TiVO4 (I41md), +2% uniaxial strain along [100], other dimensions held by r2SCAN → DOS within ~0.4 eV of EF 0.270 states/eV per atom, electron spin polarization in an energy window around EF 99.76 %, largest atomic spin magnetic moment 1.188 Bohr magnetons, longitudinal stress in uniaxial tension (+) or compression (−) 7.215 GPa
Co3Ga (Fm-3m) by r2SCAN+SOC → DOS within ~0.2 eV of EF 0.828 states/eV per atom, largest atomic spin magnetic moment 2.066 Bohr magnetons, maximum absolute m_orb over all atomic sites 0.098 Bohr magnetons
Mn2RuGaN (P4/mmm) by LDA → DOS within ~0.2 eV of EF 0.706 states/eV per atom, electron spin polarization in an energy window around EF -30.47 %, largest atomic spin magnetic moment 1.206 Bohr magnetons, magnetocrystalline anisotropy per atom (positive favours an easy axis over an easy plane) 0.033 meV/atom, MAE density (easy axis if positive) 0.473 MJ/m³, element-resolved orbital moment for the most magnetic element 0.024 Bohr magnetons
boron nitride (BN) (F-43m), +2% biaxial strain in the (111) plane, other dimensions held by TPSS → calculated minimum direct band gap 8.855 eV; vs observed: BN (hexagonal (h-BN), P63/mmc): smallest direct gap 6.4 eV (film, 300 K, photocurrent spectroscopy)